DFT results

Co20Si6TiV2 [Fm-3m]
functional: PBE
atomic volume: 11.5 Å^3/atom

C2GaPbY6 [P4/mmm]
functional: revPBE
remark: doubtful: it includes the strain energy of another functional's geometry
formation enthalpy: -0.56 eV atom⁻¹

C2HfSi [P3m1]
functional: PET-OMAD-S (machine-learned potential)
lowest optical-branch frequency at the BZ center (negative for an imaginary mode): 36.55 cm^-1

CoFeNiPt [Pmmm], -1.2% equibiaxial strain in (010)
functional: LDA
magnetization M: 1.35 Bohr magnetons per atom
expt.: unstrained CoFeNiPt (alloy, Fm-3m): saturation moment per atom 1.452 μB (50 K, isothermal magnetization)

perovskite F3KZn [Pm-3m]
functional: HSEsol
computed VBM–CBM gap: 6.09 eV

Ru2Rh [Cmcm], -2% biaxial strain in the (100) plane
functional: PET-OMAD-S (machine-learned potential)
atomic volume: 13.0 Å^3/atom

NbO8TiW2 [Pmmm], uniaxially strained by +2% along [010]
functional: r2SCAN
unit-cell parameter a: 2.800 Å
unit cell dimension b: 6.993 Å
c lattice constant: 6.931 Å
volumetric mass density: 7.788 g/cm³
mean nearest-neighbor separation: 1.994 Å
minimum first-shell coordination distance d_min of W: 1.965 Å

alpha-Ge
functional: GFN1-xTB (tight binding)
atomic volume: 24.4 Å^3/atom
expt.: volume 22.64 Å³/atom (298 K, diffraction)

AlGaIn3P5 [Cm]
functional: revPBE+D3(BJ)
computed Eg (direct): 1.040 eV

Hf2Nb2CrC5 [R3m]
functional: SevenNet-l3i5 (machine-learned potential)
modulus of rigidity (Hill average): 150.6 GPa
Young's modulus (Voigt–Reuss–Hill average): 377.6 GPa
C11: 454.5 GPa
C12: 150.7 GPa
C13: 172.3 GPa
C33: 402.7 GPa

GaO6TaTi [P4_2nm]
functional: LAK
remark: doubtful: it includes the strain energy of another functional's geometry
formation enthalpy: -3.00 eV atom⁻¹

Mg2O3Zn [Immm]
functional: PBEsol
remark: without LO-TO splitting
highest Γ-point phonon frequency: 488 cm^-1

O6Pb2RuTi [I4/m]
functional: r2SCAN
magnetization M: 0.20 Bohr magnetons per atom

B2Co3Gd [P6/mmm], uniaxially strained by +3% along [0001]
functional: SevenNet-l3i5 (machine-learned potential)
atomic volume: 11.1 Å^3/atom
expt.: unstrained B2Co3Gd (P6/mmm): volume 11.29 Å³/atom (diffraction)

IKPdS6 [P312]
functional: MACE-MPA-0 (machine-learned potential)
atomic volume: 29.5 Å^3/atom

CoVSe4 [Cmmm], at 10 GPa
functional: r2SCAN
average DOS within approximately ±0.2 eV of the Fermi level: 0.555 states/eV per atom